Simulation summary

With PET-OMAD-S (machine-learned potential), we obtain for ordered Hf0.75Ti0.25O2 (P-4m2, #115) a volume of 10.6 Å^3/atom.
Calculations on SrPd2Ge2 (I4/mmm, #139) (under 8 GPa) with PBE yield a volume of 19.0 Å^3/atom.
With SevenNet-0 (machine-learned potential), we obtain for ordered W0.5Mo0.5N (Pmm2, #25) (-1.5% uniaxial strain parallel to [100]) a volume of 10.4 Å^3/atom.
With PBE, we obtain for ordered Ga0.5Al0.5P (P-4m2, #115) (biaxially strained by +2% in the (001) plane) a volume of 21.3 Å^3/atom.
Calculations on Mg3ZnO4 (Pm-3m) (-4.5% uniaxial strain along [111]) with rigid-ion Morse (force field) yield a volume of 9.2 Å^3/atom.
With GFN1-xTB (tight binding), we obtain for B4N3As (P-6m2, #187) (remark: doubtful: it relaxed to a cell whose proportions differ from the given one's by over 8%) a volume of 10.5 Å^3/atom.
Calculations on disilicon dinitride oxide (Si2N2O) (Cmc21, #36) (biaxially strained by +2.4% in the (010) plane) with PBEsol yield a volume of 12.4 Å^3/atom. Experimentally, unstrained Si2N2O (Cmc21) has a volume of 11.82 Å³/atom (diffraction).
With PBE, we obtain for Al (Fm-3m) a volume of 16.5 Å^3/atom. In the lab, Al (Fm-3m) shows a volume of 16.41 Å³/atom (diffraction).
With PBEsol, we obtain for CoPd (Pm-3m, #221) a volume of 12.9 Å^3/atom.
Calculations on cubic SRO (Pm-3m, #221) with TPSS yield a volume of 12.5 Å^3/atom. In the lab, SrRuO3 (Pnma) shows a volume of 12.08 Å³/atom (diffraction).
With PBEsol, we obtain for kesterite Ag2ZnSiSe4 a volume of 23.5 Å^3/atom.
Calculations on Zn2Ta2O7 (C2/m) with PBE yield a volume of 14.0 Å^3/atom.
With PBEsol, we obtain for ordered CdSe0.2Te0.8 (R3m, #160) a volume of 33.1 Å^3/atom.
Calculations on HfSn3S3Se5 (Pm) (-0.75% biaxial strain in the (001) plane) with PBE+D3(BJ) yield a volume of 24.2 Å^3/atom.
Calculations on Zr2Br3Cl5 (P1) (+1% biaxial strain in the (001) plane) with LDA yield a volume of 27.3 Å^3/atom.
Calculations on In2Ga3AlP6 (Cm) with PBEsol yield a volume of 21.8 Å^3/atom.